Formula & Symmetry & System & lab value & Functional & Remark & Result \\
\hline
alpha-yttrium & - & - & - & PBE+D3 & - & net magnetic moment μ 0.00 μB per atom \\
hexagonal yttrium manganite & No. 185 & - & volume = 12.37 Å³/atom (180 K, diffraction) & GGA-PBEsol & - & average volume per atom 12.1 Å^3/atom \\
CoP$_3$ (cobalt triphosphide) & No. 204 & - & formation enthalpy = -65 kcal/mol (298 K) & r²SCAN & - & ΔE$_f$ -0.51 eV per atom \\
CsTmZnTe$_3$ & No. 63 & after r2SCAN+rVV10 structural relaxation & - & r2SCANh & 4f levels left out & calculated minimum direct band gap 2.24 eV \\
Rb4Ge(P2S6)2 & C2/c & - & - & HSE06+D3 & - & calculated minimum direct band gap 3.18 eV \\
BaCuSeF & No. 129 & - & a = 4.239, c = 9.122 Å & vdW-DF-cx & - & lattice parameter along the a axis 4.196 angstrom; c-axis length 9.015 angstrom \\
AlB2-type manganese diboride & - & - & Debye temperature = 630 K (calorimetric, low temperature, acoustic modes only convention, low-temperature heat capacity) & r2SCANh & - & Debye temperature (Θ$_D$) 910 K \\
orthorhombic tungsten ditelluride & - & - & - & RPBE & it relaxed far from the starting structure & net magnetic moment μ 0.00 μB per atom \\
α-yttrium trialuminide & - & - & formation enthalpy = -185.6 kJ/mol (Calvet calorimetry) & BEEF-vdW & - & ΔE$_f$ -0.44 eV per atom \\
YCu & No. 221 & - & - & HSE & - & average volume per atom 21.3 Å^3/atom \\
TlBiTe$_2$ (thallium bismuth telluride) & No. 166 & - & - & r2SCAN+rVV10 & - & cohesive energy 2.82 eV per atom \\
rock-salt lithium iodide & - & - & volume = 27.00 Å³/atom (diffraction) & BLYP & - & average volume per atom 29.5 Å^3/atom \\
K$_2$Au$_2$SnS$_4$ & No. 2 & - & - & rev-vdW-DF2 & - & lattice parameter along the a axis 7.244 angstrom; lattice constant b 8.188 angstrom; c-axis length 9.179 angstrom; lattice angle α 72.10 °; ∠(a, c) 82.93 °; interaxial angle gamma 69.22 ° \\
tetragonal potassium superoxide & No. 139 & - & - & r2SCAN+D3 & - & net magnetic moment μ 0.33 μB per atom \\
tetragonal rubidium dihydrogen phosphate & - & - & a = 7.622, c = 7.315 Å (tetragonal (paraelectric, phase III), 298 K) & GGA-PBE & - & lattice parameter along the a axis 7.717 angstrom; c-axis length 7.388 angstrom \\
ZrSiS & P4/nmm & - & - & r2SCAN+rVV10 & - & cohesive energy 6.02 eV per atom \\
AsI$_3$ (arsenic triiodide) & No. 148 & - & volume = 40.19 Å³/atom (diffraction) & r2SCANh & - & average volume per atom 43.5 Å^3/atom \\
wolframite-type magnesium tungstate & No. 13 & - & formation enthalpy = -1533.9 kJ/mol (monoclinic, 298 K) & HSEsol & - & ΔE$_f$ -2.52 eV per atom \\
1T-platinum disulfide & - & - & - & GGA-PBE & it relaxed far from the starting structure; the highest of several in any direction & LO phonon frequency at Γ 318 cm⁻¹ \\
antifluorite magnesium stannide & - & - & bulk modulus = 41.3 GPa (Voigt average from measured stiffnesses) & LAK & - & B$_0$ 43 GPa \\
B2 YRh & - & - & - & GGA-PBEsol & - & Rh spin magnetic moment m$_s$ 0.00 μB \\
Ni$_2$TiIn & No. 225 & - & - & HSE06+D3 & - & net magnetic moment μ 0.17 μB per atom \\
cristobalite-like boron phosphate & - & - & electronic permittivity = 2.7 (tetragonal I-4, single crystal, in the basal plane, 300 K, FTIR reflectivity) & GGA-PBEsol & - & high-frequency dielectric constant 2.65 \\
alpha-antimony tetroxide & - & - & band gap = 3.26 eV (powder, UV-vis absorption at room temperature) & r2SCANh & - & calculated minimum direct band gap 3.41 eV \\
B19 MoPt & - & - & a = 4.475, b = 2.729, c = 4.914 Å (on the paper's own axes) & r2SCAN+D3 & - & lattice parameter along the a axis 4.458 angstrom; lattice constant b 2.717 angstrom; c-axis length 4.929 angstrom \\
Zr$_2$Co & No. 140 & - & a = 6.364, c = 5.518 Å (diffraction) & vdW-DF2 & - & lattice parameter along the a axis 6.430 angstrom; c-axis length 5.674 angstrom \\
zinc-blende AlP & F-43m & - & zone-centre TO phonon = 54.5 meV (zincblende) & vdW-DF-cx & - & frequency of the q = 0 transverse optical mode 434 cm⁻¹ \\
Ba$_2$GdInSe$_5$ & No. 36 & - & band gap = 2.24 eV (diffuse reflectance) & optB86b-vdW & - & calculated minimum direct band gap 1.00 eV \\
pyrite-type manganese diselenide & No. 205 & - & MnSe2 (P-3m1): saturation moment per atom = 1.3 μB (monolayer, film, approximate, MBE-grown on GaSe-seeded GaAs) & PBE0 & in its own antiferromagnetic order & net magnetic moment μ 0.00 μB per atom \\
KSi$_2$P$_3$ & No. 15 & - & - & r²SCAN & - & cohesive energy 3.83 eV per atom \\
half-Heusler LiCdP & F-43m & on the r2SCAN structure & band gap = 1.3 eV (half-Heusler) & DD-RSH-CAM with spin-orbit coupling & - & calculated minimum direct band gap 1.47 eV \\
ferruccite (NaBF4) & Cmcm & - & volume = 12.11 Å³/atom (diffraction) & PET-MAD (a learned potential that was trained on r2SCAN), at its own relaxed structure and not DFT's & - & average volume per atom 11.6 Å^3/atom \\